Simulation summary

compound  symmetry  system  method  result  measured
Ti4MoWAl6  C2/m  -  r²SCAN+D3(BJ)  density of states within about 0.4 eV of the Fermi energy 0.574 states/eV per atom; Ti2MoAl3–Ti2WAl3 mixing energy (Cmmm endmembers as reference) 0.460 meV atom⁻¹  -
SnSiGe3  C2/m  -  DFT-PBEsol  density of states within about 0.4 eV of the Fermi energy 0.067 states/eV per atom; maximum zone-centre vibrational frequency of the computational cell 438.0 cm^-1; SnSi4–SnGe4 mixing energy (C2/m endmembers as reference) 1.680 meV atom⁻¹  -
BaSrAu4Ag2Zn4  C2/m  at 3 GPa  DFT-PBEsol  density of states within about 0.4 eV of the Fermi energy 0.349 states/eV per atom  -
TiNbMnRu  Cmm2  -  r²SCAN+rVV10  density of states within about 0.4 eV of the Fermi energy 0.310 states/eV per atom  -
pyrochlore Lu2V2O7  Fd-3m  at 9 GPa  revTPSS  density of states within about 0.4 eV of the Fermi energy 0.302 states/eV per atom; spin polarisation in the vicinity of the Fermi level 99.10 %; largest atomic spin magnetic moment 0.973 μ_B  Lu2V2O7 (Fd-3m) at ambient pressure: ordered moment 0.95 μB (powder, for V, 5 K, SQUID saturation moment per V)
Pt3Sn4  C2/m  -  DFT-PBEsol  density of states within about 0.4 eV of the Fermi energy 0.343 states/eV per atom; Hill shear modulus 38.51 GPa; aggregate Young's modulus Y (VRH) 104.3 GPa; maximum zone-centre vibrational frequency of the computational cell 201.2 cm^-1; Voigt-Reuss-Hill Poisson ratio ν_VRH 0.354; polycrystalline longitudinal elastic wave velocity vl 3.730 km s⁻¹  -
Cu3In3SeS5  P31m  -  rev-vdW-DF2  density of states within about 0.4 eV of the Fermi energy 0.146 states/eV per atom  -
Sc6Bi4SeS  C2/m  -  DFT-HSE06  density of states within about 0.4 eV of the Fermi energy 0.346 states/eV per atom; maximum zone-centre vibrational frequency of the computational cell 263.5 cm^-1  -
Mg2RhAl2In  C2/m  -  rev-vdW-DF2  density of states within about 0.4 eV of the Fermi energy 0.370 states/eV per atom  -
HfIn2  P4/mmm  -  rev-vdW-DF2  density of states within about 0.4 eV of the Fermi energy 0.692 states/eV per atom  -
Nb4CuAg  P4mm  -  DFT-HSE06  density of states within about 0.4 eV of the Fermi energy 0.580 states/eV per atom; maximum zone-centre vibrational frequency of the computational cell 250.8 cm^-1  -
ordered V5In0.5Ga0.5  C2/m  -  r²SCAN+SOC  density of states within about 0.4 eV of the Fermi energy 0.902 states/eV per atom  -
Ge3InGaTe6  R3m  on the lattice of Ge3BiGaTe6  r²SCAN+rVV10  density of states within about 0.4 eV of the Fermi energy 0.263 states/eV per atom  -
CoNi5Al2  I4/mmm  -  optB88-vdW  density of states within about 0.4 eV of the Fermi energy 1.049 states/eV per atom; spin polarisation in the vicinity of the Fermi level -42.40 %; largest atomic spin magnetic moment 1.145 μ_B  -
W3Ta8Mo  Immm  at 16 GPa  LDA (VWN)  density of states within about 0.4 eV of the Fermi energy 0.888 states/eV per atom  -
TiAu4  I4/m  -  DFT-PBEsol  density of states within about 0.4 eV of the Fermi energy 0.740 states/eV per atom; maximum zone-centre vibrational frequency of the computational cell 222.6 cm^-1  -